First-principles data

Within hybrid DFT (HSE06), LaInSe2 (Amm2, #38) is found to have a calculated minimum direct band gap of 0.76 eV and a calculated E_g^SOC of 0.32 eV.

Within r²SCAN+rVV10, C8H6N2O (P21/c, #14) is found to have a calculated minimum direct band gap of 3.42 eV.

trigonal thallium molybdate was studied in DFT (r2SCAN), where its calculated minimum direct band gap equals 3.61 eV and its calculated E_g^SOC equals 3.26 eV.

Within GW (G0W0@r²SCAN), rubidium tetrafluoroborate (RbBF4) (Pnma, #62) is found to have a calculated minimum direct band gap of 13.49 eV, a Z(VBM) of 0.84, a quasi-particle pole strength at the conduction band bottom of 0.91, a calculated E_g^SOC of 13.46 eV and a calculated lowest direct bandgap including spin-orbit interaction of 13.48 eV.

Cs2Gd4Cu4S9 (C2/m) was studied in hybrid DFT (HSE06), where its calculated minimum direct band gap equals 1.75 eV.

Within hybrid DFT (HSE06), beta-silver mercury iodide is found to have a calculated minimum direct band gap of 2.20 eV, a calculated E_g^SOC of 1.90 eV and a calculated lowest direct bandgap including spin-orbit interaction of 1.90 eV. As measured, Ag2HgI4 (I-4) has a band gap of 2.45 eV (nanostructure, diffuse reflectance).

Within hybrid DFT (HSE06), Na4Sr2SiP4 (Cc) is found to have a calculated minimum direct band gap of 1.64 eV and a calculated E_g^SOC of 1.63 eV.

Ba2AgInO4 (P4/mmm, #123) was studied in GW (G0W0@r²SCAN), where its calculated minimum direct band gap equals 3.51 eV, its Z(VBM) equals 0.77, its quasi-particle pole strength at the conduction band bottom equals 0.81, its calculated E_g^SOC equals 3.03 eV and its calculated lowest direct bandgap including spin-orbit interaction equals 3.46 eV.

Within hybrid DFT (HSE06), Rb3LaAc2S6 (C2/m, #12) is found to have a calculated minimum direct band gap of 3.74 eV, a calculated E_g^SOC of 3.57 eV and a calculated lowest direct bandgap including spin-orbit interaction of 3.67 eV.

Within hybrid DFT (HSE06), V2(PO4)(P2O7) (P-1) is found to have a calculated minimum direct band gap of 1.42 eV.

RbAgThTe3 (Cmcm, #63) was studied in hybrid DFT (HSE06), where its calculated minimum direct band gap equals 1.94 eV, its calculated E_g^SOC equals 1.65 eV and its calculated lowest direct bandgap including spin-orbit interaction equals 1.77 eV.

Cs3Sb2Br6Cl3 (P-3m1) was studied in hybrid DFT (HSE06), where its calculated minimum direct band gap equals 2.55 eV, its calculated E_g^SOC equals 2.45 eV and its calculated lowest direct bandgap including spin-orbit interaction equals 2.45 eV.

ScIn2CrO6 (R3, #146) was studied in hybrid DFT (HSE06), where its calculated minimum direct band gap equals 3.77 eV.

MgCd2F6 (P42/mnm, #136) was studied in hybrid DFT (HSE06), where its calculated minimum direct band gap equals 6.22 eV and its calculated E_g^SOC equals 5.90 eV.

YSc(BO3)2 (R-3, #148) was studied in hybrid DFT (HSE06), where its calculated minimum direct band gap equals 6.61 eV and its calculated E_g^SOC equals 6.61 eV.

KBeCrO3 (P21/m, #11) was studied in hybrid DFT (HSE06), where its calculated minimum direct band gap equals 4.87 eV.